We ran PET-OMAD-S (machine-learned potential) on AlAuPd₂ [P4/mmm, no. 123] and found that its stiffness matrix element C44 is 72.50 GPa, its isotropic Poisson ratio (VRH) is 0.373, its polycrystalline longitudinal sound velocity is 4.335 km/s, its transverse wave speed cT in a polycrystalline solid is 1.950 km/s and its Debye temperature (elastic) is 266.8 K.
When C8H10N2O6 [P1] is calculated with rVV10, the unit-cell parameter a is 4.856 Å, the unit-cell parameter b is 5.289 Å, the cell length c is 9.541 Å, the density is 1.624 g/cc and the average nearest-neighbour interatomic distance is 1.111 Å. As measured, it has a = 4.918, b = 5.49, c = 9.532 Å (293 K, X-ray diffraction, on the paper's own axes).
We ran vdW-DF-C09 on F₆HgP₆Zn₂ [C2/m, no. 12] and found that its computed energy gap is 0.7 eV.
We ran rVV10 on C12Cl8N4S2 [C2/m] and found that its V/N is 16 Å^3/atom.
We ran DFT-PBEsol on β-Bi₂O₃ and found that its V/N is 17 Å^3/atom. When Bi2O3 (P-421c) is measured, the volume is 16.88 Å³/atom (diffraction).
We ran TM on La2PdPtGe2N2 [P-4m2] and found that its density of states within about 0.2 eV of the Fermi energy is 0.403 states/eV per atom.
When NbMn3Pd12 [P4/mmm] is calculated with SevenNet-0 (machine-learned potential), the compression modulus is 122 GPa.
When Hf₃PtSe₈ [P-3m1, no. 164] is calculated with rev-vdW-DF2, the formation energy is -1.1 eV atom⁻¹.
When AgO₆V₂ [P-1, no. 2] (under 6 GPa pressure) is calculated with DFT-PBEsol, the net magnetization is 0.0 μB per atom.
When C₂LuNi [P4/nmm, no. 129] is calculated with DFT-HSE06, the computed energy gap is 0.0 eV.
We ran PET-OMat-S (machine-learned potential) on Nb₂P₇SiTa₂ [P1, no. 1] and found that its formation energy is -0.6 eV atom⁻¹.
When YLiO2 [P63/mmc] is calculated with DFT-PBEsol, the stiffness matrix element C44 is -1.05 GPa and the median optical transition energy is 8.413 eV.
When C₄H₇BrINS₂ [Cc, no. 9] is calculated with PBEsol+D3(BJ), the computed energy gap is 2.3 eV.
We ran PET-OMat-S (machine-learned potential) on rhombohedral Ba₂BiO₆Ta and found that its V/N is 16 Å^3/atom.
We ran Stillinger-Weber (force field) on Cd3Zn5Se4Te4 [R3m] and found that its wavenumber of the lowest-lying optical phonon at the Brillouin zone centre (negative if imaginary) is 22.82 1/cm.
When zinc-blende CdSe (+2.4% isotropic strain within the (110) plane) is calculated with DFT-HSE06, the computed lowest direct bandgap is 1.284 eV, the directional harmonic mean hole mass ⟨1/mh*⟩⁻¹ is 0.271 m₀, the E_strained − E_unstrained is 8.000 meV/atom and the ⟨σ∥⟩ (tension positive) is 1.911 GPa. Experiment gives unstrained CdSe (P63mc) a hole mass of 0.6 m_e (density-of-states). Experiment gives unstrained CdSe (sphalerite, F-43m) a band gap of 1.7 eV (300 K, direct).